Calculated properties

wurtzite Si₀.₅Ge₀.₅ in No. 186, -0.8% isotropic strain within the (0001) plane / GFN1-xTB (tight binding) / E(ε) − E(0): 1.568 meV per atom / mean in-plane stress σ_∥ (positive = tensile): -1.370 GPa
LaSi in Cmcm / PET-OMat-S (machine-learned potential) (remark: without LO-TO splitting) / top zone-centre optical mode: 288 cm⁻¹
Pb₃SiO in No. 221, using the Ba₃SiO cell parameters / GGA-PBEsol (remark: doubtful) / density of electronic states g(E) within roughly 0.2 eV on either side of the Fermi level: 0.321 states/eV per atom
Na4PNBr2 in P3m1, on the lattice of Na4PNCl2 / GGA-PBE / density of electronic states g(E) within roughly 0.2 eV on either side of the Fermi level: 0.182 states/eV per atom
cinnabar HgTe, +2% isotropic strain within the (0001) plane / PET-OMat-S+D3(BJ) (machine-learned potential) / average volume per atom: 31.0 Å³/atom; vs measured: unstrained HgTe (F-43m): volume = 34.01 Å³/atom (diffraction)
ordered W₀.₅Mo₀.₅Te₂ in No. 187, -0.8% strain applied along the [11̄00] axis / rVV10 / average volume per atom: 26.5 Å³/atom
Hg₂Cd₂S₃Se in No. 160 / MACE-MPA-0 (machine-learned potential) / average volume per atom: 27.7 Å³/atom
YScGaN3 in P3m1 / r2SCAN meta-GGA / calculated lowest direct bandgap: 1.656 eV
hexagonal K₃Sb / DFT-LDA / Hill shear modulus: 8.59 GPa / Hill Young's modulus E_H: 22.02 GPa / elastic stiffness coefficient c11: 32.89 GPa / elastic stiffness coefficient c12: 14.71 GPa / elastic stiffness coefficient c13: 5.33 GPa
Co₂Cs₆O₅ in No. 136 / PBE+U / highest spin moment of any atom: 2.520 μB
Bi₄Mn₂CaSr in No. 99, +2.4% strain applied along the [100] axis / GGA-PBEsol (remark: not the ground state) / spin polarization around the Fermi energy: -23.33 % / highest spin moment of any atom: 3.653 μB / E(ε) − E(0): 2.686 meV per atom / uniaxial stress (tension positive): 1.385 GPa
HfSiO₄ in No. 164 / HSE06@PBE / calculated lowest direct bandgap: 5.441 eV
wurtzite-derived beta-GaCuO₂ / r2SCAN+D3(BJ) (remark: doubtful: it includes the strain energy of another functional's geometry) / formation energy: -1.36 eV/atom
B₆P in No. 166, at 6 GPa / DFT-LDA / average volume per atom: 8.2 Å³/atom
Co2PtNi in Pmmm / SevenNet-0 (machine-learned potential) / min. optical phonon freq. at Γ (imag. as negative): 98.68 cm⁻¹
Ni₆FeMn in No. 123 / SCAN / net magnetic moment μ: 1.38 Bohr magnetons per atom
SnW₃S₇Se in No. 156 / PBE+D3(BJ) (remark: doubtful: the gap is so narrow that the bands may be crossed or inverted) / calculated E_g: 0.13 eV
Ti₃ZrSi₂Ge₂ in No. 25 / GGA-PBE / a-axis lattice constant: 3.748 Å / unit-cell parameter b: 7.527 Å / c lattice constant: 4.663 Å / crystal density: 5.506 g/cm^3 / mean nearest-neighbour (NN) spacing: 2.645 Å / shortest Zr–neighbor distance in the first coordination shell: 2.740 Å
Ni₆PtPd in No. 25, alternating spin-up and spin-down (100) planes / GGA-PBEsol / net magnetic moment μ: 0.01 Bohr magnetons per atom
rock-salt CrTe / HSEsol / calculated E_g: 0.00 eV; vs measured: CrTe (B8_1 (NiAs type), P63/mmc): band gap = 0 eV (metallic, no gap)
TiTaN₂ in No. 187 / r2SCAN meta-GGA / density of electronic states g(E) within roughly 0.4 eV on either side of the Fermi level: 0.254 states/eV per atom / spin polarization around the Fermi energy: -42.86 % / highest spin moment of any atom: 0.704 μB
ordered Mg₀.₇₅Cd₀.₂₅O in No. 10 / SevenNet-0 (machine-learned potential) (remark: without LO-TO splitting) / top zone-centre optical mode: 580 cm⁻¹
IrAs in No. 194 / MACE-MPA-0 (machine-learned potential) / average volume per atom: 16.7 Å³/atom
MgSiAs₂ in No. 156 / PET-OMAD-S (machine-learned potential) (remark: without LO-TO splitting) / top zone-centre optical mode: 428 cm⁻¹